At the DFT-PBEsol level, Ag2AuPt (space group R-3m) (+2.4% uniaxial deformation along [0001]) (remark: doubtful) shows an energy relative to the unstrained structure of 4.789 meV atom⁻¹. According to PET-OMat-S (machine-learned potential), Mo3P2 (space group P4/mbm) has an E_form of -0.28 eV/atom. According to DFT-PBEsol, InO3Sc (space group R-3) has an E_form of -2.56 eV/atom. According to SOGGA, PbTe2Zn (space group P4/mmm) has a B0 of 51 GPa. At the PET-OMat-S (machine-learned potential) level, BeGe2MgP4 (space group I-4) shows a G_VRH of 42.12 GPa, an aggregate Young's modulus Y (VRH) of 105.5 GPa, a C11 of 109.3 GPa, a C12 of 51.30 GPa, a C13 of 51.81 GPa and a C33 of 112.7 GPa. At the optPBE-vdW level, Fe2Pd7 (space group P-62m) (lattice parameters set to Fe2Ni7 values) shows a density of states N(E) averaged over approximately EF ± 0.2 eV of 0.720 states/eV per atom, a spin polarization near the Fermi level of -19.36 % and a largest local magnetic moment (spin contribution) of 2.751 μB. At the HISS level, Nb2Ni (space group Fmmm) shows a volume per atom of 15.2 Å3/atom. At the rVV10 level, AlN6W5 (space group P3m1) shows a density of states N(E) averaged over approximately EF ± 0.4 eV of 0.565 states/eV per atom. At the DFT-PBEsol level, CLu2 (space group R-3m) (lattice parameters set to Y2C values) shows a density of states N(E) averaged over approximately EF ± 0.2 eV of 0.767 states/eV per atom, an avg. Fermi velocity vF of 2.338 10⁵ m/s, a G_VRH of 30.43 GPa, an aggregate Young's modulus Y (VRH) of 74.43 GPa, a C11 of 141.9 GPa and a C12 of 32.32 GPa. At the SCAN level, RaMnTeO6 (space group P312) (at 2 GPa) shows a magnetization M of 0.33 μ_B/atom. At the OFR2 level, AuBiSn (space group P3m1) shows a density of states N(E) averaged over approximately EF ± 0.2 eV of 0.465 states/eV per atom and an avg. Fermi velocity vF of 10.97 10⁵ m/s. At the DFT-PBEsol level, C2CoNi4RhZn2 (space group I4/mmm) shows a volume per atom of 10.6 Å3/atom. According to MACE-MPA-0 (machine-learned potential), Al3O14SbSi2Sr3 (space group P321) (under biaxial strain of +0.75% in the (0001) plane) has an energy relative to the unstrained structure of 0.782 meV atom⁻¹ and an average in-plane stress (tensile positive) of 1.258 GPa. According to MACE-MPA-0 (machine-learned potential), LaRu2Si2 (space group I4/mmm) has a volume per atom of 18.0 Å3/atom. According to DFT-HSE06, FeMnPd2 (space group I4/mmm) (lattice parameters set to TiFePd2 values) has a magnetization M of 2.05 μ_B/atom. At the DFT-r2SCAN level, rutile-type O2Zr shows a calculated VBM–CBM gap of 4.10 eV. Measurements on O2Zr (P21/c) find a band gap of 5.5 eV. At the DFT (LDA) level, MgP2Pb (space group I-42d) shows a conduction-band effective mass of 0.05 m_e. At the DFT-PBEsol level, As4Ga3In4Sb3 (space group R3m) (under biaxial strain of +1% in the (0001) plane) shows a calculated VBM–CBM gap of 0.00 eV. At the HSE06+D3(BJ) level, Pt3Se4Te4V (space group P3m1) (AFM, alternating (10-10) planes) shows a magnetization M of 0.00 μ_B/atom. According to DFT-PBEsol, BaLaS2Br (space group P4/nmm) has a density of states N(E) averaged over approximately EF ± 0.2 eV of 0.222 states/eV per atom. At the DFT-PBEsol level, GeRu (space group Pnma) shows an E_form of -0.26 eV/atom. At the MACE-MPA-0 (machine-learned potential) level, CoCu4Ni3 (space group P4mm) shows a G_VRH of 70.16 GPa, an aggregate Young's modulus Y (VRH) of 183.6 GPa, a C11 of 210.8 GPa, a C12 of 139.7 GPa, a C13 of 129.4 GPa and a C33 of 217.7 GPa. At the rSCAN level, Ge2MoSi6W3 (space group Pm) (+3% uniaxial deformation along [010]) shows a density of states N(E) averaged over approximately EF ± 0.4 eV of 0.130 states/eV per atom. According to MACE-MPA-0 (machine-learned potential), In2Ir (space group Fm-3m) (remark: without LO-TO splitting) has a highest optical phonon frequency at Γ of 140 cm⁻¹. According to DSH, zinc-blende MgSe (space group F-43m) (+1.5% biaxial strain in the (001) plane) has a calculated Eg^dir of 4.403 eV and a median optical excitation energy of 8.115 eV. In the lab, unstrained MgSe (zinc blende, F-43m) shows a band gap of 4.05 eV (300 K). According to DFT-PBEsol, GeO6SiSn (space group P1) (under biaxial strain of +1.6% in the (010) plane) has a conduction-band effective mass of 0.47 m_e. At the DFT-r2SCAN level, AlInN4Y2 (space group Cmmm) shows a conduction-band effective mass of 0.13 m_e. According to DFT-HSE06, Co2NiW (space group P4/mmm) has a calculated VBM–CBM gap of 0.00 eV. At the HSE12s level, CsCl-type InSe (space group Pm-3m) shows a calculated VBM–CBM gap of 0.00 eV. Experimentally, InSe (phase not stated) has a band gap of 1.32 eV (0 K). At the WC level, Mg2O8Ta3 (space group C2/m) (remark: doubtful: it includes the strain energy of another functional's geometry) shows an E_form of -2.69 eV/atom. At the MACE-MPA-0 (machine-learned potential) level, RuCuZn2 (space group Pm-3m) shows a B0 of 134 GPa. According to DFT-r2SCAN, hexagonal CW (space group P-6m2) (+1.5% uniaxial deformation along [11-20]) has a volume per atom of 10.5 Å3/atom. Experimentally, unstrained CW (P-6m2) has a volume of 10.38 Å³/atom (300 K, diffraction).